{"formula": "Li2O", "sg": "Fm-3m, No. 225", "case": "[001]–[110] shear strain: +2.25%", "xc": "GW (G0W0@PBE)", "theoretical Eg^dir [eV]": 7.830}
{"formula": "PbF2", "sg": "Fm-3m", "lab value": "highest zone-centre phonon 257 cm⁻¹ (300 K, Raman scattering)", "xc": "PET-OMAD-S (machine-learned potential)", "remark": "without LO-TO splitting", "top zone-centre optical mode [cm⁻¹]": 239}
{"formula": "rock-salt CNb", "sg": "Fm-3m, No. 225", "case": "ε_[001] = +1.5%, uniaxial", "xc": "PBEsol", "density of states within about 0.2 eV of the Fermi energy [states/eV per atom]": 0.366, "average Fermi velocity [10⁵ m/s]": 8.098, "unscreened plasma energy averaged over polarisation directions [eV]": 7.514, "Drude ħω_p (ab-plane component) [eV]": 7.556, "Drude ħω_p (c-axis component) [eV]": 7.429, "ρ × λ (directional average) [10⁻¹⁶ Ω m²]": 7.129}
{"formula": "C3Si2Ti", "sg": "I-4m2, No. 119", "case": "under biaxial strain of +3% in the (001) plane", "xc": "PBEsol on HSE06 bands+SOC", "mean mobility of electrons over crystal directions at room temperature [cm²/(V s)]": 149.4, "mean electron mobility in the plane of strain at room temperature [cm²/(V s)]": 199.4, "μh (strain-plane average, 300 K) [cm²/(V s)]": 188.1}
{"formula": "alpha-GeTe", "sg": "R3m, No. 160", "case": "at p = 1.5 GPa", "lab value": "GeTe (R3m) at ambient pressure: density 6.2 g/cm³ (approximate); GeTe (rhombohedral, R3m) at ambient pressure: a = 4.156, c = 10.663 Å", "xc": "PBEsol", "cell length a [Å]": 4.131, "unit cell dimension c [Å]": 10.30, "density [g/cm³]": 6.550, "mean distance to the closest neighbouring atom [Å]": 2.825, "shortest Ge–X distance (X in the first shell) [Å]": 2.825, "d_max from Ge to its first coordination shell [Å]": 3.063}
{"formula": "AlMoRu2", "sg": "Fm-3m, No. 225", "xc": "PBE+SOC", "density of states within about 0.2 eV of the Fermi energy [states/eV per atom]": 0.896, "average Fermi velocity [10⁵ m/s]": 2.507}
{"formula": "BN", "sg": "F-43m", "case": "-4.5% biaxial strain in the (001) plane, other dimensions held", "xc": "PBE", "total energy per atom referenced to zero strain [meV/atom]": 78.37, "average of the two in-plane principal stresses (tension taken as positive) [GPa]": -50.84}
{"formula": "GeHfNi", "sg": "F-43m, No. 216", "case": "under biaxial strain of -1.2% in the (001) plane", "xc": "LDA (VWN)", "theoretical Eg^dir [eV]": 1.116}
{"formula": "CaSi2Ge2", "sg": "P-3m1", "case": "on the lattice of CaAl2Ge2", "xc": "PBE+D3(BJ)", "density of states within about 0.2 eV of the Fermi energy [states/eV per atom]": 0.307}
{"formula": "LiF", "sg": "Fm-3m", "lab value": "bulk modulus 67.1 GPa", "xc": "PBEsol", "K0 [GPa]": 75}
{"formula": "ordered GaSb0.25As0.75", "sg": "P-43m, No. 215", "xc": "PBEsol", "K0 [GPa]": 63}
{"formula": "BaF8Pb3", "sg": "Pm-3m, No. 221", "xc": "HSE06", "remark": "doubtful: it includes the strain energy of another functional's geometry", "formation energy referenced to the Fm-3m phases of PbF2 and BaF2 [meV/atom]": 5.731}
{"formula": "rock-salt HfN", "sg": "Fm-3m, No. 225", "xc": "PBE", "density of states within about 0.4 eV of the Fermi energy [states/eV per atom]": 0.304}
{"formula": "Ga2InP3", "sg": "I-4m2, No. 119", "xc": "PBEsol", "density [g/cm³]": 4.416, "mean distance to the closest neighbouring atom [Å]": 2.394, "cell length a [Å]": 3.937, "unit cell dimension c [Å]": 16.84, "In-site bond length averaged over the 4 nearest neighbours [Å]": 2.513}
{"formula": "N3Nb2Ta", "sg": "P-6m2, No. 187", "xc": "PET-MAD-S 1.6 (machine-learned potential)", "volume [Å³/atom]": 10.9}
{"formula": "cubic CTa", "lab value": "C44 190 GPa (B1, single crystal, neutron data), Poisson's ratio 0.24 (face centered cubic), Debye temperature 489 K (calorimetric, computed per mole of metal atoms only, low-temperature specific heat)", "xc": "PBEsol", "elastic constant C44 [GPa]": 185.3, "ν_VRH": 0.226, "vL (polycrystal) [km s⁻¹]": 6.700, "transverse sound velocity vt of the polycrystalline aggregate [km s⁻¹]": 3.986, "Debye temperature from elastic constants [K]": 591.9}